First-principles data

ordered Sr0.5Ca0.5RuO3 (space group I-42m) by DFT (PBE) -> density of states within about 0.2 eV of the Fermi level 0.461 states/eV per atom, spin polarisation near the Fermi level -45.56 %, largest spin moment on one atom 1.333 μB
AuCuSn8 (space group C222) by SevenNet-0 (machine-learned potential) -> lowest optical phonon at the zone centre (negative if imaginary) 20.12 cm⁻¹
Pb2TiSnO6 (space group Pmm2), +0.5% biaxial strain parallel to (010) by r2SCAN0 -> theoretical band gap 4.14 eV
ZnTe, -0.8% biaxial strain parallel to (001) by DFT (PBEsol) -> volume 27.7 Å³/atom [experiment: unstrained ZnTe (F-43m): volume 28.08 Å³/atom (diffraction)]
Rb4HCl3 (space group P4/mmm) by DFT (PBEsol) (remark: without LO-TO splitting) -> highest zone-center phonon 536 cm-1
orthorhombic SiSe2, -1.5% biaxial strain parallel to (001) by HSE06@PBE -> theoretical smallest direct gap 2.819 eV
SmVB3C (space group Pbam) by DFT (PBE) -> volume 10.1 Å³/atom
stannite Cu2HgSiTe4 (space group I-42m) by WC -> volume 28.0 Å³/atom
FePtPd2 (space group F-43m) by DFT (PBEsol) -> magnetic moment 0.99 μB/atom
CaLa2FeO6 (space group R-3), +0.5% axial strain in the [0001] direction by DFT (PBEsol) -> magnetic moment 0.20 μB/atom
BaCd2S3 (space group Cmmm) by DFT (PBE) (remark: doubtful) -> density of states within about 0.2 eV of the Fermi level 0.082 states/eV per atom
ordered Hf0.5Zr0.5N (space group P-6m2), +3% (0001) biaxial strain, out-of-plane dimension fixed by DFT (PBE) -> theoretical band gap 0.00 eV
SnReTe4 (space group P-6m2), 3 GPa by DFT (PBE) -> magnetic moment 0.05 μB/atom
SnSi3CGe3 (space group Amm2), -1% axial strain in the [010] direction by SCAN -> density of states within about 0.2 eV of the Fermi level 0.224 states/eV per atom
rhombohedral LiNbO3 (space group R3c), 6 GPa by SevenNet-0+D3(BJ) (machine-learned potential) (remark: without LO-TO splitting) -> highest zone-center phonon 869 cm-1 [experiment: LiNbO3 (R-3) at ambient pressure: highest zone-centre phonon 738 cm⁻¹ (powder, Raman scattering)]
Bi2SeTe2, sheet by LDA (VWN) -> hole mass (harmonic mean over directions) 0.719 m_e